Calculations on RuPt (P-3m1) (on the lattice of RuNi) with HSE06 yield a density of states within about 0.2 eV of the Fermi level of 0.803 states/eV per atom and a mean Fermi velocity of 5.040 10⁵ m/s.
With TM, we obtain for CsCN (Pmmn) a calculated smallest direct gap of 5.142 eV.
Calculations on LaAgOS (P4/nmm) with PET-OMAD-S (machine-learned potential) yield a shear modulus (Hill average) of 33.53 GPa, a Young's modulus (Hill average) of 88.15 GPa, an elastic constant C11 of 135.8 GPa, an elastic constant C12 of 39.16 GPa, an elastic constant C13 of 53.75 GPa and an elastic constant C33 of 151.2 GPa.
With HSE06, we obtain for SnZn3Se2Te2 (Amm2) a calculated smallest direct gap of 1.996 eV and a hole mass (harmonic mean over directions) of 0.469 m_e.
With PBEsol, we obtain for Cd3SeTe2 (C2/c) a formation energy of -0.3 eV per atom.
Calculations on L12 TiPt3 (Pm-3m) (at 12 GPa) with HISS+SOC yield a volume of 14 Å³ per atom. Experiment gives TiPt3 (Pm-3m) at ambient pressure a volume of 14.80 Å³/atom (diffraction).
With r2SCAN, we obtain for GeSn2C3 (P3m1) a volume of 15 Å³ per atom.
Calculations on LaPbS2Cl (P21/m) with SevenNet-0+D3(BJ) (machine-learned potential) yield a bulk modulus of 18 GPa.
With HSE06, we obtain for ordered Ge0.375Si0.625 (P-43m) a calculated smallest direct gap of 1.082 eV.
With r2SCAN, we obtain for WAg (P4/nmm) a calculated band gap of 0.0 eV.
With HSE06, we obtain for TiNbCr4 (F-43m) a lowest optical phonon at the zone centre (negative if imaginary) of 218.0 cm⁻¹.
With r2SCAN+rVV10, we obtain for SrCu3Zn2 (P6/mmm) (on the lattice of SrRh3Zn2) a density of states within about 0.2 eV of the Fermi level of 0.332 states/eV per atom.
With HSE12s, we obtain for Sc2ZrN3 (Immm) a lowest optical phonon at the zone centre (negative if imaginary) of 221.9 cm⁻¹.
With PBEsol, we obtain for MgZr3Ir2NiAl2 (Amm2) an elastic Debye temperature of 349.3 K.
With PET-MAD-S 1.6 (machine-learned potential), we obtain for ordered Ta5Mo0.5W0.5 (C2/m) (remark: without LO-TO splitting) a highest zone-center phonon frequency of 184 cm⁻¹.
Calculations on BiAlF6 (R-3) (at 4 GPa) with PBEsol yield a volume of 12 Å³ per atom.